crystal & symmetry & case & theory & remark & result & measured \\
\hline
RhPt₂Zn₃ & #123 & - & r2SCAN+rVV10 & - & near-Fermi-level density of states (DOS, window half-width ≈ 0.2 eV) 0.207 states/eV per atom & - \\
GaAsO₄ & #141 & - & r²SCAN & - & cell length a 6.312 Å; lattice parameter c 6.232 Å; density ρ 5.580 g cm⁻³; average nearest-neighbour interatomic distance 1.733 Å; mean bond length at the Ga site for 4-fold coordination 1.960 Å & GaAsO4 (hexagonal, P3121): density 4.2 g/cm³ \\
Pd₅Pt₃Si₄ & #121 & - & vdW-DF-cx & doubtful: it includes the strain energy of another functional's geometry & Pt₂Si–Pd₂Si mixing energy (I4/mmm endmembers as reference) -17.07 meV per atom & - \\
VMoGe₄ & #12 & - & HSE & - & near-Fermi-level density of states (DOS, window half-width ≈ 0.4 eV) 0.301 states/eV per atom; frequency of the highest optical mode at Γ in the computed cell 292.9 cm⁻¹ & - \\
Ga₂BNP₂ & #8 & - & GGA-PBEsol & - & V/N 14.0 Å3/atom & - \\
MgTe & R-3m & - & r2SCAN+D3(BJ) & - & lowest zone-center optical phonon frequency (negative if imaginary) 63.16 cm⁻¹; lattice thermal conductivity (κ_xx + κ_yy + κ_zz)/3 at 300 K 7.243 W/m-K; κ_L perpendicular to c at 300 K 10.08 W/m-K; phonon thermal conductivity along the c-axis at 300 K 1.572 W/m-K; isotropic average of the lattice thermal conductivity tensor at 300 K in the absence of isotopic disorder 7.465 W/m-K & - \\
Ni3PtAs8 & R-3 & - & GGA-PBEsol & - & V/N 16.1 Å3/atom & - \\
Mg₄SSe₃ & #221 & -1.5% [001] uniaxial strain, lateral dimensions fixed & r²SCAN & - & strain energy 1.987 meV per atom; longitudinal stress in uniaxial tension (+) or compression (−) -2.159 GPa & - \\
Mg3N2 & R-3c & at 4 GPa & DFT-LDA & - & V/N 11.3 Å3/atom & - \\
InGaAl₂P₂Sb₂ & #3 & - & TASK & - & directional harmonic mean hole mass ⟨1/m_h*⟩⁻¹ 0.244 m_0 & - \\
Zn₂In & #63 & - & HSE12 & - & V/N 18.7 Å3/atom & - \\
famatinite-type In₃GaAs₄ & #121 & - & GGA-PBEsol & without LO-TO splitting & ω_max(Γ) 242 cm⁻¹ & - \\
AgAlSe2 & P42/m & - & r²SCAN & - & isotropic shear modulus μ (Hill approximation) 5.43 GPa; Hill-averaged Young's modulus 13.92 GPa; elastic modulus C11 17.14 GPa; elastic modulus C12 3.02 GPa; elastic modulus C13 4.52 GPa & - \\
Sn2SiGeO8 & I-4m2 & - & HSE & - & V/N 10.9 Å3/atom & - \\
AgCuSn & #139 & - & DFT-LDA & - & compression modulus 101 GPa & - \\
TiMo2 & Fmmm & - & r²SCAN & - & S-wave velocity of the polycrystalline material 3.117 km/s; θ_D from the mean sound velocity 414.3 K & - \\
LaAuGa₂Al₄ & #123 & - & PET-MAD-S 1.6 (machine-learned potential) & - & compression modulus 93 GPa & - \\
Ba2CaWO6 & C2/m & -1% uniaxial strain along [001] & DFT-LDA & - & V/N 14.1 Å3/atom & unstrained Ba2CaWO6 (I4/m): volume 14.76 Å³/atom (diffraction) \\
Fe₂CoGe & #216 & - & HSE & - & V/N 12.1 Å3/atom & - \\
YPdAg₄ & #216 & at the lattice parameters of CaPdAg₄ & optB86b-vdW & - & computed band gap 0.00 eV & - \\
TiIrPtCo & #47 & - & r²SCAN & - & density ρ 15.19 g cm⁻³; average nearest-neighbour interatomic distance 2.642 Å; cell length a 3.701 Å; b lattice parameter 3.771 Å; lattice parameter c 3.870 Å; average nearest-neighbor distance at the 12-coordinate Co site 2.674 Å & - \\
RbSrSb & #129 & at the lattice parameters of RbSrAs & DFT-LDA & - & computed smallest valence-to-conduction band gap at the same k-point 1.353 eV & - \\
Ti₃Pt₄ & #139 & uniaxial strain ε = -1.6% along [100] & MEAM (force field) & without LO-TO splitting & ω_max(Γ) 316 cm⁻¹ & - \\
Mg₂ZrGeN₄ & #31 & - & GGA-PBEsol & - & m_e* 0.93 m_0 & - \\